Simulation summary

crystal, symmetry, system, functional, remark, top zone-centre optical mode [cm⁻¹], observed
AuPtSr2, Amm2, -, PBEsol, without LO-TO splitting, 141, -
ZrBa6Se8, Fm-3m, -, PBEsol, without LO-TO splitting, 168, -
Rh7Ti, Fm-3m, +2% biaxial strain in the (001) plane, HSE06, without LO-TO splitting, 252, -
ordered PbGe0.25Sn0.75, P-43m, -, HSE06, without LO-TO splitting, 173, -
Al3PtLa2, R-3m, -, PBEsol, without LO-TO splitting, 319, -
YClBr2, C2/m, "+2.25% biaxial strain in the (001) plane, other dimensions held", HSE06+D3, without LO-TO splitting, 257, -
Ca2P2O7, C2/m, -, BEEF-vdW, without LO-TO splitting, 1051, -
Ga6InP5As2, R3m, -2.25% uniaxial strain along [11-20], r2SCAN, without LO-TO splitting, 385, -
Bi2EuO4I, P4/mmm, -, PBEsol, without LO-TO splitting, 491, -
LuTi2Ga4, I4/mmm, +1.2% uniaxial strain along [001], r2SCAN, without LO-TO splitting, 299, -
Zr3Ti3Ge2As, P-62m, -, r2SCAN, without LO-TO splitting, 314, -
ZnIn2S2Se2, P1, at 8 GPa, HSE06, without LO-TO splitting, 355, -
ordered In0.25Ga0.5Al0.25P, P3m1, -, GFN1-xTB (tight binding), without LO-TO splitting, 388, -
Ba2H3Cl, P-3m1, -, r2SCAN, without LO-TO splitting, 923, -
scheelite-type VScO4, I4_1/a, "+1.5% biaxial strain in the (001) plane, other dimensions held", r2SCAN+D3(BJ), without LO-TO splitting, 824, "unstrained VScO4 (I41/a): highest zone-centre phonon = 826.1 cm⁻¹ (powder, Raman)"
KCl2F, P4/mmm, on the lattice of RbCl2F, PBEsol, without LO-TO splitting, 439, -
CaSiSeO6, P312, on the lattice of CaGeSeO6, PBEsol, without LO-TO splitting, 731, -
LiMgCa, I4mm, -, PBEsol, without LO-TO splitting, 289, -
NaKSiF6, P312, -, PBEsol, without LO-TO splitting, 700, -
Ga4HgSb4Te, R3m, "+2% uniaxial strain along [11-20], other dimensions held", PET-OMat-S (machine-learned potential), without LO-TO splitting, 204, -
Al3B2P3As2, R3m, -0.75% biaxial strain in the (0001) plane, MACE-MPA-0 (machine-learned potential), without LO-TO splitting, 550, -
hexagonal FeInO3, P6_3/mmc, at 6 GPa, HSE06, not the ground state; without LO-TO splitting, 693, -
GaPO2Se2, P1, -, r2SCAN, without LO-TO splitting, 1019, -
ordered AlSe0.75S0.25, Cm, -, HSE06+D3(BJ), without LO-TO splitting, 489, -
SbNS2Cl6, Immm, at 1.5 GPa, PET-OMat-S+D3(BJ) (machine-learned potential), without LO-TO splitting, 1503, -
ZrLiRbF6, P312, on the lattice of CsLiZrF6, r2SCAN+D3(BJ)-ATM, without LO-TO splitting, 567, -
ordered Cd0.5Hg0.5S, R3m, -, PET-OMat-S (machine-learned potential), without LO-TO splitting, 277, -
Hf2NbCN2, I4/mmm, -, PBEsol, without LO-TO splitting, 642, -
CaZn3In, I4mm, -, SevenNet-l3i5 (machine-learned potential), without LO-TO splitting, 172, -
baddeleyite-type NbNO, P2_1/c, +0.5% biaxial strain in the (010) plane, r2SCAN+D3(BJ), without LO-TO splitting, 815, -
CaMg2Ag2, I4/mmm, "+2% biaxial strain in the (100) plane, other dimensions held", PET-OMat-S (machine-learned potential), without LO-TO splitting, 244, -
ordered Ba0.5Sr0.5AgP, P-3m1, -, r2SCAN, without LO-TO splitting, 227, -